Computed values

Crystal  Symmetry  System  Functional  Remark  Result  measured
Li₂Ga₂S₃Se  C2  -  SevenNet-0 (machine-learned potential)  -  softest optical mode frequency at q = 0 (negative if unstable) 85.08 cm-1  -
KClF₂  C2/m  -  r2SCAN meta-GGA  -  mean atomic volume 21.2 A^3/atom  -
MoSiGe  P3₂12  -  DFT (PBEsol)  -  c44 129.4 GPa; Poisson's ratio ν_H in the Hill approximation 0.222; aggregate compressional wave velocity V_P 7.019 km s⁻¹; transverse wave speed c_T in a polycrystalline solid 4.197 km s⁻¹; Debye temperature derived from elastic moduli 573.6 K  -
SiP  R-3m  ε_biax = -1% in the (0001) plane  PBEsol on HSE06 bands with spin–orbit coupling  doubtful  hole mobility at room temperature averaged over x, y and z 301.6 cm2/V·s; average μ_h in the strain plane at room temperature 109.1 cm2/V·s; out-of-plane hole mobility at room temperature (normal to the strain plane) 686.7 cm2/V·s  -
ScTiAl6  P4/mmm  -  DFT (PBEsol)  -  formation energy from the elements -0.43 eV per atom  -
BaSrScNbO₆  Cm  ε_biax = +0.5% in the (001) plane  HSE06 hybrid DFT  -  calculated minimum direct band gap 4.364 eV  -
SrCaZnBiAs  Cmc2₁  -  DFT (PBEsol)  -  transverse wave speed c_T in a polycrystalline solid 2.222 km s⁻¹; Debye temperature derived from elastic moduli 243.8 K  -
Sc3Pd2Zn3  P-62m  -  r2SCAN meta-GGA  -  density 6.278 g cm⁻³; average nearest-neighbor distance 2.721 Å  -
Ti₃AuN  Pm-3m  -  MS1  -  mean atomic volume 14.0 A^3/atom  -
In2SnGeTe4  P2/m  -  HSE06 hybrid DFT  -  calculated energy gap 0.00 eV  -
AgO  I41/a  -  PET-OMAD-S (machine-learned potential)  -  average lattice thermal conductivity at room temperature 2.664 W m⁻¹ K⁻¹; lattice thermal conductivity perpendicular to the c axis at room temperature 2.498 W m⁻¹ K⁻¹; c-axis lattice thermal conductivity at room temperature 2.997 W m⁻¹ K⁻¹; mean phonon thermal conductivity κ_ph at room temperature, excluding phonon-isotope scattering 2.678 W m⁻¹ K⁻¹  -
Mg₂Sn₄Bi₃As  Cm  -  DFT (PBEsol)  -  mean separation ⟨d⟩ between arsenic and its 6 closest neighbors 2.931 Å; mean separation ⟨d⟩ between bismuth and its 6 closest neighbors 3.161 Å  -
Sr₄Sb₂O  I4mm  ε_[001] = +1%, uniaxial  TASK  -  calculated energy gap 2.04 eV  -
Ca4N2BrI  R-3m  -  DFT (PBEsol)  -  average electron effective mass 0.54 m_e  -
gahnite (ZnAl₂O₄)  -  ε_[111] = -0.75%, uniaxial  rigid-ion Morse (force field)  -  mean atomic volume 9.3 A^3/atom  unstrained ZnAl2O4 (Fd-3m): volume = 9.44 Å³/atom (diffraction)
TiTaC₂  P-3m1  -  r2SCAN meta-GGA  -  resistivity ρ at 300 K 27.5 micro-ohm cm  -
GaAl₂N₃  I4/mmm  pressurized to 5 GPa  r2SCAN meta-GGA  -  softest optical mode frequency at q = 0 (negative if unstable) 207.1 cm-1; average lattice thermal conductivity at room temperature 34.49 W m⁻¹ K⁻¹; lattice thermal conductivity perpendicular to the c axis at room temperature 38.99 W m⁻¹ K⁻¹; mean phonon thermal conductivity κ_ph at room temperature, excluding phonon-isotope scattering 34.81 W m⁻¹ K⁻¹  -
ordered In₀.₅Al₀.₅Ge  P4/mmm  -  PET-MAD-S 1.6 (machine-learned potential)  -  softest optical mode frequency at q = 0 (negative if unstable) 38.56 cm-1  -
Zn2Y2Cu2As3P  Cm  -  r2SCAN meta-GGA  -  mean atomic volume 19.0 A^3/atom  -
CsCdClBr₂  P2₁/m  -  r2SCAN+D3(BJ)-ATM  without LO-TO splitting  highest phonon wavenumber at q = 0 (without LO–TO splitting) 256 cm-1  -
K₃Na₃H₄F₂  Cm  -  r2SCAN meta-GGA  -  density 1.817 g cm⁻³; average nearest-neighbor distance 2.452 Å; lattice parameter along the a axis 18.85 Å; cell parameter along the b axis 3.603 Å; length of lattice vector c 6.506 Å; lattice angle β of the conventional cell 109.2 deg  -
Cd₆HgS₆Se  R3m  -  HSE06 hybrid DFT  -  softest optical mode frequency at q = 0 (negative if unstable) 20.32 cm-1  -
SrCaMgSe₃  C2/c  -  HSE06 hybrid DFT  -  formation energy from the elements -1.90 eV per atom  -
AgNiCu₂  Pmm2  -  PET-OMat-S (machine-learned potential)  -  softest optical mode frequency at q = 0 (negative if unstable) 115.3 cm-1  -